First-principles data

r²SCAN predicts that CaLaPd2 [Pmc2_1] has a modulus of rigidity of 22 GPa and a Young's modulus E of 59 GPa.

r²SCAN gives Co2ScSi2Zr [P2_1/m] a V/N of 14.7 Å^3/atom.

r²SCAN predicts that KSr2HfTi2ON5 [P4/nmm] has a net magnetic moment μ of 0.00 μB per atom.

r2SCAN+rVV10 predicts that CoAlHfTe3 [P-3m1] has a formation enthalpy of -0.55 eV/atom.

HSE06+D3 predicts that AlCdSbTe [R3m] has a formation enthalpy of -0.31 eV/atom.

HSE gives HfO4Ti [Pca2_1] a theoretical E_g^dir of 4.63 eV.

G0W0 with the Bethe-Salpeter equation (from r2SCAN) gives BaHfO6TaTl [F-43m] (remark: estimated for the indirect exciton, with the direct one at 3.60 eV) a theoretical optical gap E_opt from G_0W_0 plus the Bethe-Salpeter equation of 3.34 eV.

r²SCAN predicts that Ir8TlW [Cmcm] has a V/N of 16.0 Å^3/atom.

HSE predicts that GaAlO3 [Pna21] has a theoretical E_g^dir of 5.44 eV and a bandgap calculated with spin–orbit coupling (SOC) of 5.44 eV. As measured, GaAlO3 (alloy, R-3c) has a band gap of 6.45 eV (film, XPS energy-loss onset).

HSE predicts that K2OsF6 [P-3m1] has a theoretical VBM–CBM gap of 2.28 eV.

r²SCAN predicts that the (101) surface of LiMg6Ni [I4/mmm] (no spin) has a surface energy per unit area of 0.90 J m⁻².

r²SCAN gives a neutral vacancy on the O sublattice in AlO6Ti2V [R3] a net magnetic moment of the vacancy supercell relative to the pristine supercell of 0.00 μB.